{"compound": "Na4GaVO4", "space_group": "#166", "method": "r2SCAN+U", "atomic volume [Å³/atom]": 13.8}
{"compound": "Hf2BiS", "space_group": "#194", "method": "DFT-r2SCAN", "atomic volume [Å³/atom]": 20.9}
{"compound": "TaReB", "space_group": "#46", "method": "DFT-r2SCAN", "atomic volume [Å³/atom]": 12.5}
{"compound": "Mg6HfS8", "space_group": "#225", "method": "DFT-HSE06", "atomic volume [Å³/atom]": 18.8}
{"compound": "WRe8Ru", "space_group": "#38", "method": "DFT-r2SCAN", "atomic volume [Å³/atom]": 14.7}
{"compound": "Zr8C3O2", "space_group": "#12", "method": "DFT-r2SCAN", "atomic volume [Å³/atom]": 15.4}
{"compound": "Y2MnTe7", "space_group": "Cmmm", "method": "r2SCAN+rVV10", "atomic volume [Å³/atom]": 29.2}
{"compound": "La5Ir3", "space_group": "#82", "method": "DFT-r2SCAN", "atomic volume [Å³/atom]": 28.6}
{"compound": "LiTlGaSbO6", "space_group": "#146", "method": "r2SCAN+rVV10", "atomic volume [Å³/atom]": 10.9}
{"compound": "HgCd3In2As2S4", "space_group": "P1", "method": "DFT-HSE06", "atomic volume [Å³/atom]": 26.7}
{"compound": "WBe2C2", "space_group": "#194", "system": "NSP calculation", "method": "DFT-HSE06", "atomic volume [Å³/atom]": 8.0}
{"compound": "Cs2MgGeTe4", "space_group": "#15", "method": "r2SCAN+rVV10", "atomic volume [Å³/atom]": 40.9}
{"compound": "LiZn2InTe4", "space_group": "#121", "method": "DFT-HSE06", "atomic volume [Å³/atom]": 30.8}
{"compound": "Cd2Zn3InGa4As5S5", "space_group": "#6", "method": "DFT-r2SCAN", "atomic volume [Å³/atom]": 22.8}
{"compound": "Cd2InAsS2", "space_group": "#36", "method": "r2SCAN+rVV10", "atomic volume [Å³/atom]": 26.1}
{"compound": "double perovskite Ba2MgWO6", "space_group": "Fm-3m", "measured": "volume = 13.35 Å³/atom (diffraction)", "method": "DFT-r2SCAN", "atomic volume [Å³/atom]": 13.3}